MgAlON (Pca21) / HSE06 hybrid DFT / calculated bandgap energy 4.3 eV
scheelite-type strontium tungsten oxide / HSE06 hybrid DFT / calculated bandgap energy 6.1 eV
NaScTiO4 (Pmc21) / DD-r2SCANH / calculated bandgap energy 5.0 eV
PaSbO5 (Pmma) / HSE06 hybrid DFT / calculated bandgap energy 2.4 eV
aurous oxide in the cuprite structure / r2SCAN meta-GGA / calculated bandgap energy 0.3 eV
Cs2Te5 (C2/m) / HSE06 hybrid DFT / calculated bandgap energy 1.1 eV
Rb2Sn2O3 (R-3m) / HSE06 hybrid DFT / calculated bandgap energy 1.7 eV
TiPtAl (P63/mmc) / DFT (PBEsol) / calculated bandgap energy 0.0 eV
Gd6WO12 (R-3) / r2SCAN+rVV10 / calculated bandgap energy 3.2 eV
BaCaSn (Pnma) / HSE06 hybrid DFT / calculated bandgap energy 0.6 eV
rutile germanium(IV) oxide (P42/mnm) / HSE06 hybrid DFT / calculated bandgap energy 3.7 eV; vs expt.: band gap = 4.68 eV (rutile)
BaSrZr2O6 (Imm2) / HSE06 hybrid DFT / calculated bandgap energy 5.0 eV
Cd4GeSe6 (Cc) / HSE06 hybrid DFT / calculated bandgap energy 1.7 eV; vs expt.: band gap = 1.77 eV (single crystal, direct, photocurrent quantum yield spectra)
Ca2BiVO6 (Cmc21) / an optimally tuned hybrid with spin-orbit coupling / calculated bandgap energy 4.7 eV
Cu4Rh4(TeO4)(SO4)7 (Cm) / HSE06 hybrid DFT / calculated bandgap energy 1.9 eV
GeSb4S7 (P-3m1) / r2SCAN+D4 / calculated bandgap energy 0.6 eV
brookite (titanium(IV) oxide) / an optimally tuned hybrid / calculated bandgap energy 4.0 eV; vs expt.: band gap = 3.2 eV (brookite, direct)
zinc aluminum sulfide (I-4) / HSE06 hybrid DFT / calculated bandgap energy 4.3 eV; vs expt.: ZnAl2S4 (Fd-3m): band gap = 3.5 eV (single crystal, 300 K, optical absorption edge)
Sn2Ge3Te5 (R3m) / HSE06 hybrid DFT / calculated bandgap energy 0.4 eV
MgZnSnO4 (Imma) / G0W0 with spin-orbit coupling / calculated bandgap energy 4.6 eV
Co13Cu2 (P-1) / r2SCAN meta-GGA / calculated bandgap energy 0.0 eV
AgCd2AlS4 (I-42m) / DD-r2SCANH with spin-orbit coupling / calculated bandgap energy 3.0 eV
Ca24Co5InO36 (P-3) / HSE06 hybrid DFT / calculated bandgap energy 1.9 eV
PbTm2Se4 (I-42d) / r2SCAN+rVV10 (remark: 4f levels left out) / calculated bandgap energy 2.0 eV